When MoCrP<sub>2</sub> (space group P-6m2) (2 + 2 superlattice) is calculated with HSE06, the elastic-constant Debye temperature T<sub>D</sub> is 706.5 K. We ran HSE06 on ordered PbCdS<sub>1.5</sub>Se<sub>0.5</sub> (space group R3m) and found that its average volume per atom is 24 Å^3/atom. When rock-salt ZrC (space group Fm-3m) is calculated with MS2, the average volume per atom is 13 Å^3/atom. When it is measured, the volume is 12.98 Å³/atom (298 K, diffraction). We ran vdW-DF2 on Ti2Cu3 (space group P4/nmm) and found that its magnetic moment per atom is 0.1 Bohr magnetons per atom. When Mg<sub>2</sub>C<sub>3</sub> (magnesium sesquicarbide) (space group C2/m) is calculated with LAK, the average volume per atom is 11 Å^3/atom. When Cu<sub>2</sub>PdPtCo<sub>2</sub> (space group P-4m2) is calculated with BEEF-vdW, the N(E) within ~0.4 eV of E<sub>F</sub> is 1.345 states/eV per atom, the near-E<sub>F</sub> spin polarization is -80.26 % and the maximum spin magnetic moment on a single atom is 1.922 μB. We ran PBEsol on Ga<sub>2</sub>ZnIr<sub>4</sub>Fe (space group P4/mmm) and found that its average volume per atom is 13 Å^3/atom. When HgInAg<sub>6</sub>Mg<sub>4</sub> (space group P2/m) (1 + 1 superlattice) is calculated with r²SCAN, the N(E) within ~0.4 eV of E<sub>F</sub> is 0.234 states/eV per atom. We ran MS2 on AgTi (space group Pmma) and found that its theoretical band gap is 0.0 eV. When IrIn2Sn2 (space group Aea2) (1 + 1 superlattice) is calculated with HSE06, the theoretical band gap is 0.0 eV. When ordered CuAl<sub>0.5</sub>Ga<sub>0.5</sub>O<sub>2</sub> (space group P-3m1) (1 + 1 superlattice) is calculated with HSE06, the theoretical band gap is 2.9 eV. Experiment gives CuAl0.5Ga0.5O2 (alloy, R-3m) a band gap of 2.84 eV (optical absorption). We ran r²SCAN on MgSr<sub>2</sub>H<sub>6</sub> (space group P-3m1) and found that its average volume per atom is 12 Å^3/atom.